Calculated properties

| Crystal | Space group | Case | Theory | Remark | Result | experiment |
|---|---|---|---|---|---|---|
| (001) BiPO4 surface | Cmcm | 14.4 Å film | PBEsol | - | surface energy σ 0.35 J m-2 | - |
| AlCo | - | (110) slab, about 8 Å thick, with Ru for the outermost Al | PBEsol | - | vacuum work function 5.34 eV | - |
| Mg3SbAs | Cmme | - | PBEsol | - | E_form -0.34 eV/atom | - |
| (11-20) MoNbN2 surface | P-6m2 | 5.9 Å film | PBEsol | - | electronic density of states near the Fermi level (within about 0.2 eV) 0.462 states/eV per atom | - |
| In3GaTe2Se2 | C2 | (100) surface, 8.2 Å film | LDA | doubtful: it includes the strain energy of another functional's geometry | surface energy σ 0.22 J m-2 | - |
| rock-salt AlN | - | germanium substitutional on aluminum, 1 in 16 | PBE | doubtful: the moment doesn't fit the electron count, so bands are partly filled on this k-mesh | total magnetic moment per cell 0.580 Bohr magnetons; largest on-site spin moment 0.142 Bohr magnetons | - |
| (11-20) ordered CdSe0.2Te0.8 surface | R3m | 4.6 Å film | PBE | - | calculated energy band gap 1.92 eV | bulk CdSe0.2Te0.8 (alloy, F-43m): band gap 1.43 eV (photoluminescence) |
| HgGaAlO4 | R3m | (11-20) surface, 7.8 Å film | PBEsol | - | ionisation energy 6.74 eV | - |
| Ga2InScO6 | P-3m1 | aluminum substitutional on gallium, 1 in 6 | AM05 | - | calculated largest spacing between adjacent energy levels near the Fermi level 2.224 eV; calculated E_LUMO − E_HOMO 2.224 eV | - |
| (110) NbC surface | F-43m | 6.8 Å film | PET-OMat-S (machine-learned potential) | - | surface energy σ 1.81 J m-2 | NbC (Fm-3m): mean surface energy 2.35 J/m² |
| Co9S8 | I4/mmm | nickel substitutional on cobalt (6-fold site), 1 in 18 | LDA | - | electronic density of states near the Fermi level (within about 0.4 eV) 0.461 states/eV per atom | - |
| (100) ordered Sn0.25Si0.75 surface | P2/m | 17.1 Å film, hydrogen-capped | HSE06@PBE | - | electron affinity 3.69 eV | - |
| LaScAl2O6 | Imm2 | (100) surface, 7.9 Å film | LDA | doubtful: the cell's symmetry or starting geometry may have kept it from a lower structure | electron affinity 3.65 eV | - |
| MgSnO2 | Pm | Ga substituting for Mg (site 2 of 3), 1 in 6 | PBE+D3(BJ) | - | calculated largest spacing between adjacent energy levels near the Fermi level 1.611 eV; calculated E_LUMO − E_HOMO 0.000 eV | - |
| (010) CrVH surface | Cm | 5.8 Å film | LDA | doubtful | electronic density of states near the Fermi level (within about 0.2 eV) 0.649 states/eV per atom | - |
| NbTaHf2C4 | P2/m | neutral hafnium-on-niobium antisite defect, 32-atom cell | SCAN | - | electronic density of states near the Fermi level (within about 0.4 eV) 0.256 states/eV per atom | - |